1. cubic perovskite SrTiO3: WC calculated maximum gap around the Fermi energy 1.788 eV, calculated occupied-unoccupied gap 1.788 eV; vs measured: band gap = 3.2 eV (298 K)
2. Al6Ge5 (R-3c): HSE06 calculated maximum gap around the Fermi energy 0.971 eV, calculated occupied-unoccupied gap 0.971 eV
3. tetradymite-type Sb2SeTe2 (R-3m), Al substituting for Sb, 12.5% Al: HISS+SOC calculated maximum gap around the Fermi energy 0.612 eV, calculated occupied-unoccupied gap 0.612 eV; vs measured: undoped Sb2SeTe2 (R-3m): band gap = 0.34 eV (296 K, optical transmission)
4. InAl3As2Sb2 (Cmm2): PBEsol+D3 calculated maximum gap around the Fermi energy 0.498 eV, calculated occupied-unoccupied gap 0.498 eV
5. ordered Hg0.75Zn0.25S (P-43m): HISS calculated maximum gap around the Fermi energy 1.431 eV, calculated occupied-unoccupied gap 1.431 eV
6. TlSe-type In0.5Ga0.5Te (I4/mcm), Na(In) defect, 1 out of 8: HSE06 calculated maximum gap around the Fermi energy 0.645 eV, calculated occupied-unoccupied gap 0.645 eV
7. Li3RuO4 (P2/c), F substituting for O (next to 5 Li and 1 Ru), 1 in 16: r2SCANh calculated maximum gap around the Fermi energy 1.558 eV, calculated occupied-unoccupied gap 1.558 eV, net magnetic moment of the simulation cell (spin only) 1 Bohr magnetons, highest spin moment of any atom 2.044 Bohr magnetons
8. ordered Cd0.125Zn0.875O (Pmm2), neutral V(O) defect (site 2 of 5), periodic cell with 32 atoms: CAM-B3LYP calculated maximum gap around the Fermi energy 4.160 eV, calculated occupied-unoccupied gap 4.160 eV
9. SrAuO2 (C2/m), neutral V(O) defect (4-fold site), periodic cell with 24 atoms: HSE06 calculated maximum gap around the Fermi energy 2.200 eV, calculated occupied-unoccupied gap 2.200 eV
10. IrPS3Se (P-1), As substituting for Se, 1 in 6: LDA calculated maximum gap around the Fermi energy 1.006 eV, calculated occupied-unoccupied gap 0.000 eV
11. SrSn2Te3 (Pmc21), Bi(Sn) defect (6-fold site), 1 out of 8: HSE06 (remark: doubtful: a hybrid seldom loses a moment, so this one has probably kept a false state from its start) calculated maximum gap around the Fermi energy 0.610 eV, calculated occupied-unoccupied gap 0.000 eV, net magnetic moment of the simulation cell (spin only) 0.000 Bohr magnetons, highest spin moment of any atom 0.000 Bohr magnetons
12. W4STe7 (P3m1): CAM-B3LYP (remark: doubtful) calculated maximum gap around the Fermi energy 3.169 eV, calculated occupied-unoccupied gap 3.169 eV
13. Sn3ZnO4 (Amm2), Cd(Zn) defect (site 1 of 2), 1 out of 4: HSE06+D3(BJ) calculated maximum gap around the Fermi energy 0.716 eV, calculated occupied-unoccupied gap 0.716 eV
14. Na3InCl6 (P-31c): HSE06 calculated maximum gap around the Fermi energy 5.342 eV, calculated occupied-unoccupied gap 5.342 eV
15. monoclinic Ba2TiO4, Gd(Ti) defect, 1 out of 4: PBEsol+SOC calculated maximum gap around the Fermi energy 2.842 eV, calculated occupied-unoccupied gap 0.365 eV
16. NaLuPd6O8 (Pm-3): HSE06 calculated maximum gap around the Fermi energy 0.522 eV, calculated occupied-unoccupied gap 0.522 eV